{"compound": "AuCu5Sn6 intermetallic", "space_group": "C2/m, No. 12", "method": "PET-OMat-S (machine-learned potential)", "G_Hill [GPa]": 27.62, "Young's modulus (Voigt–Reuss–Hill average) [GPa]": 72.85}
{"compound": "Ca3SnO", "space_group": "Pm-3m", "system": "on the lattice of Sr3SnO", "method": "optB86b-vdW", "G_Hill [GPa]": 29.34, "Young's modulus (Voigt–Reuss–Hill average) [GPa]": 61.34, "elastic tensor component C11 [GPa]": 51.05, "elastic tensor component C12 [GPa]": 8.21, "elastic tensor component C44 [GPa]": 36.22}
{"compound": "KMnSb", "space_group": "P4/nmm", "experiment": "ordered moment 4 μB (for Mn, give or take 0.1, at 11 K, by neutron diffraction, on a powder)", "method": "r2SCAN", "G_Hill [GPa]": 16.19, "Young's modulus (Voigt–Reuss–Hill average) [GPa]": 40.56, "largest single-site spin moment (m_max) [Bohr magnetons]": 4.219, "ν_H": 0.253, "polycrystalline longitudinal sound velocity [km/s]": 3.484}
{"compound": "Mg3ZnO4 (magnesium zinc oxide)", "space_group": "Cmmm, No. 65", "method": "PET-OMAD-S (machine-learned potential)", "G_Hill [GPa]": 107.2, "Young's modulus (Voigt–Reuss–Hill average) [GPa]": 266.1, "relative total energy (P4/mmm phase taken as zero) [meV per atom]": 0.50, "ν_H": 0.241, "polycrystalline longitudinal sound velocity [km/s]": 8.415, "polycrystalline transverse sound velocity [km/s]": 4.916}
{"compound": "HfRu2MoO8 (hafnium ruthenium molybdenum oxide)", "space_group": "P2/m, No. 10", "method": "SevenNet-l3i5 (machine-learned potential)", "G_Hill [GPa]": 65.43, "Young's modulus (Voigt–Reuss–Hill average) [GPa]": 176.8}
{"compound": "Li2PbO2 (lithium lead oxide)", "space_group": "C2/c, No. 15", "method": "PBE", "G_Hill [GPa]": 11.11, "Young's modulus (Voigt–Reuss–Hill average) [GPa]": 30.01, "ν_H": 0.350, "polycrystalline longitudinal sound velocity [km/s]": 2.939, "polycrystalline transverse sound velocity [km/s]": 1.411}
{"compound": "AlGaN2 (aluminum gallium nitride)", "space_group": "R3m, No. 160", "method": "PBE", "G_Hill [GPa]": 110.9, "Young's modulus (Voigt–Reuss–Hill average) [GPa]": 276.6, "elastic tensor component C11 [GPa]": 366.2, "elastic tensor component C12 [GPa]": 107.9, "elastic tensor component C13 [GPa]": 74.70}
{"compound": "zinc-blende GaN", "space_group": "F-43m", "experiment": "C11 285 GPa (4.7 K, picosecond acoustics); GaN (F-43m): Young's modulus 293 GPa (film, Berkovich nanoindentation), C12 149 GPa (film, 515 nm, 295 K, surface Brillouin scattering), C44 157.7 GPa (film, 515 nm, 295 K, surface Brillouin scattering); GaN (P63mc): shear modulus 123 GPa (isotropic average of measured elastic constants)", "method": "PBE", "G_Hill [GPa]": 101.6, "Young's modulus (Voigt–Reuss–Hill average) [GPa]": 254.7, "elastic tensor component C11 [GPa]": 252.8, "elastic tensor component C12 [GPa]": 131.3, "elastic tensor component C44 [GPa]": 143.5}